With HSEsol, we obtain for Li₂GaScO₄ (I4̄) a lowest optical phonon at the zone centre (negative if imaginary) of 213.7 cm⁻¹.
Calculations on SnTe (Pnma) with HSE06 hybrid DFT yield a calculated band gap of 0.50 eV. In the lab, SnTe (rock salt, Fm-3m) shows a band gap of 0.18 eV.
Calculations on TiCoSi (P4/nmm) with r2SCAN meta-GGA yield a lattice constant a of 3.603 Å, a lattice constant c of 6.069 Å, a density of 5.686 g/cm³, a mean distance to the nearest neighbour of 2.397 Å and a mean distance from Ti to its 9 nearest neighbours of 2.649 Å.
With r2SCAN meta-GGA, we obtain for Sr6Bi3I2Br (C2/m) a mean electron mass of 0.22 electron masses.
Calculations on Sb2Ga2S5Se (C2) with r2SCAN meta-GGA (remark: doubtful) yield a mean electron mass of 0.62 electron masses.
With GGA-PBEsol, we obtain for Ta2NbAu6 (R-3m) a longitudinal speed of sound in a polycrystal of 4.178 km/s, a transverse speed of sound in a polycrystal of 2.041 km/s and an elastic Debye temperature of 266.4 K.
Calculations on Au2ScBO4 (I-4) with GGA-PBEsol yield an energy of formation of -1.54 eV per atom.
Calculations on GeSi4 (C2/m) with DFT-LDA yield a volume of 20.0 Å³ per atom.
With PET-OMAD-S (machine-learned potential), we obtain for Zn5S4Te (P3m1) (-1% uniaxial strain along [1-100]) an energy relative to the unstrained cell of 0.547 meV/atom and a uniaxial stress, positive in tension of -0.840 GPa.
Calculations on W₃Rh (Pm3̄m) with PBEsol+DMFT yield a largest lasting moment of a d shell in the paramagnet of 0.049 μB, a largest instantaneous moment of a d shell of 1.272 μB and a mass enhancement of the quasiparticles of 1.026.
With vdW-DF-C09, we obtain for Ti₂MoRuN₂ (Imm2) a density of states within about 0.4 eV of the Fermi level of 0.617 states/eV per atom.
With HSE06 hybrid DFT, we obtain for AlFeB2O6 (R-3) (remark: not the ground state) a lowest optical phonon at the zone centre (negative if imaginary) of 247.2 cm⁻¹.